Simulation summary

PET-OMAD-S (machine-learned potential) gives Ga5Al3PSb7 in Pmm2 a shear modulus (VRH average) of 27.87 GPa, a Young's modulus E in the Hill approximation of 70.95 GPa, a ν (Hill average) of 0.273, an empirically estimated Vickers hardness of 4.208 GPa, a polycrystalline longitudinal elastic wave velocity vl of 4.246 km/s and an aggregate shear-wave velocity VS of 2.372 km/s.
r²SCAN+rVV10 predicts that MgGa6Al in P4/mmm has a formation energy per atom of 0.0 eV atom⁻¹.
LDA predicts that Ba2CoAl in R3m has a density of electronic states g(E) within roughly 0.2 eV on either side of the Fermi level of 1.019 states/eV per atom and an average band velocity magnitude at EF of 2.175 10⁵ m/s.
HSE06 predicts that ZrFeRhIn in F-43m (remark: doubtful) has a calculated electronic band gap of 0.7 eV.
rVV10 predicts that Mo4ReS9Te in Cm ((001) biaxial strain, ε = -2.4%) has a density of electronic states g(E) within roughly 0.4 eV on either side of the Fermi level of 0.468 states/eV per atom, a spin polarization near EF of 2.31 %, a maximum spin magnetic moment on a single atom of 0.069 Bohr magnetons, an E_strained − E_unstrained of 7.361 meV per atom and a mean in-plane stress σ∥ (positive = tensile) of -2.098 GPa.
r²SCAN+D3(BJ) predicts that ZrSnPtSe3Te3 in Cm ((100) biaxial strain, ε = +1.6%) has a distance from platinum to the furthest atom in its first coordination sphere of 2.683 Å and a lattice strain perpendicular to the (100) planes of -2.029 %.
rev-vdW-DF2 gives AsSb in C2/m a volume per atom of 26 Å3/atom. In the lab, AsSb (R-3m) shows a volume of 25.35 Å³/atom (diffraction).
HSE12s predicts that Li5RhO4 in C2/m has a magnetic moment per atom of 0.2 μ_B/atom.